NbNiSi (P6$_3$mc) | r2SCAN | calculated band gap: 0.00 eV
Be$_4$Zn$_3$CdSe$_8$ (P1) | MACE-MPA-0 (machine-learned potential) | bulk modulus: 65 GPa
ε-Cu$_3$Sn (Pmmn), under biaxial strain of -3.6% in the (010) plane | HSE06 | calculated band gap: 0.00 eV; vs measured: unstrained Cu3Sn (Cmcm): band gap = 0 eV (metallic, no gap)
Pt$_2$SnPb (P$\bar{6}$m2) | r2SCAN | volume: 21.2 Å³ per atom
Ba$_2$AgP (R$\bar{3}$m) | PET-OMat-S+D3(BJ) (machine-learned potential) | shear modulus (Hill average): 12.03 GPa | Young's modulus (Hill average): 30.76 GPa | elastic constant C11: 47.14 GPa | elastic constant C12: 15.84 GPa | elastic constant C13: 17.02 GPa | elastic constant C33: 24.78 GPa
In2AlGaTe4 (I-42m) | BEEF-vdW | formation energy: -0.37 eV per atom
SrCaPI (R3m) | PET-OMAD-S (machine-learned potential) | volume: 30.8 Å³ per atom
ZrTaFe$_2$ (P4/mmm) | SevenNet-0 (machine-learned potential) | elastic constant C11: 234.1 GPa | elastic constant C12: 155.3 GPa | elastic constant C13: 137.7 GPa | elastic constant C33: 226.5 GPa | elastic constant C44: -17.06 GPa
Mg2CdZnS4 (P-4m2) | r2SCAN | volume: 22.5 Å³ per atom
Ca$_2$Zn$_4$Al$_3$Ga (C222) | PET-OMAD-S (machine-learned potential) | transverse speed of sound in a polycrystal: 2.932 km/s | elastic Debye temperature: 366.1 K
BeHg$_3$S$_2$Se$_2$ (Fmm2), under biaxial strain of +2% in the (001) plane | HSE06 | volume: 24.3 Å³ per atom
Si-III, +3% [001] uniaxial strain, lateral dimensions fixed | GFN1-xTB (tight binding) | calculated band gap: 0.00 eV; vs measured: unstrained Si (Ia-3): band gap = 0.03 eV (far-infrared transmission)
Ge$_5$Si$_7$ (P3m1), fixed Sn$_5$Si$_7$ cell | HSE06 | calculated smallest direct gap: 0.391 eV
SrSiN$_2$ (I$\bar{4}$2d) | GLLB-SC | calculated smallest direct gap: 6.090 eV; vs measured: SrSiN2 (P21/c): optical gap = 4.2 eV (roughly, at an unstated temperature)
HfZrSiP (R3m) | r2SCAN | resistivity from phonons at 300 K (in the basal plane): 105.0 μΩ cm | resistivity from phonons at 300 K (along c): 158.3 μΩ cm | electron-phonon coupling constant λ: 1.085 | electrons' mean free path at 300 K: 1.688 nm
PoAlGaS4 (I-4) | r2SCAN | density: 4.146 g/cm³ | mean distance to the nearest neighbour: 2.349 Å | lattice constant a: 7.547 Å | lattice constant c: 6.103 Å | mean distance from Al to its 4 nearest neighbours: 2.276 Å | mean distance from Ga to its 4 nearest neighbours: 2.294 Å
BaCa$_3$BiTe$_2$Br (Immm) | HSE06 | density: 4.663 g/cm³ | mean distance to the nearest neighbour: 3.171 Å | lattice constant a: 6.424 Å | lattice constant b: 6.665 Å | lattice constant c: 13.34 Å | mean distance from Ba to its 6 nearest neighbours: 3.340 Å
SrSi$_4$O$_9$ (C2) | r2SCAN | density: 3.731 g/cm³ | mean distance to the nearest neighbour: 1.699 Å | lattice constant a: 6.988 Å | lattice constant b: 11.03 Å | lattice constant c: 4.367 Å | β of the conventional cell: 114.5 °
V2TaNbC4 (Pmmm) | BEEF-vdW | volume: 10.3 Å³ per atom
MgTiZnPt (F$\bar{4}$3m) | MACE-MPA-0 (machine-learned potential) | formation energy: -0.58 eV per atom
TiPtSi (F$\bar{4}$3m), at 8 GPa | DD-r²SCANH | calculated band gap: 1.44 eV
CuSi (Immm), at 7.5 GPa | r²SCAN+rVV10 | volume: 13.0 Å³ per atom
Zn$_2$SnSiN$_4$ (Pm) | PET-OMAD-S (machine-learned potential) | formation energy: -0.32 eV per atom
MgZn3Se3Te (P3m1), +0.5% biaxial strain in the (11-20) plane | PBEsol (remark: without LO-TO splitting) | highest zone-center phonon: 299 cm⁻¹
GaAl$_2$N$_3$ (C222) | PBEsol (remark: without LO-TO splitting) | highest zone-center phonon: 763 cm⁻¹
Ag2ZnSnTe4 (I-4) | r²SCAN+SOC | calculated band gap: 0.23 eV
HfTiRuPtSb2 (Cc), +2.4% uniaxial strain along [010] | PBEsol (remark: doubtful) | static dielectric constant: 27.0
ordered ZnSe$_{0.5}$Te$_{0.5}$ (P3m1) | LDA | formation energy: -0.50 eV per atom
YScGe$_2$O$_7$ (C2), under biaxial strain of -2.4% in the (001) plane | MACE-MPA-0 (machine-learned potential) | volume: 13.2 Å³ per atom
Ac$_2$Se$_2$Te (P$\bar{3}$m1) | r2SCAN | volume: 36.1 Å³ per atom
PbSi$_4$O$_9$ (C2) | PBEsol (remark: without LO-TO splitting) | highest zone-center phonon: 1034 cm⁻¹
Sr$_2$AuSb (Fm$\bar{3}$m) | HSE06 | calculated smallest direct gap: 0.969 eV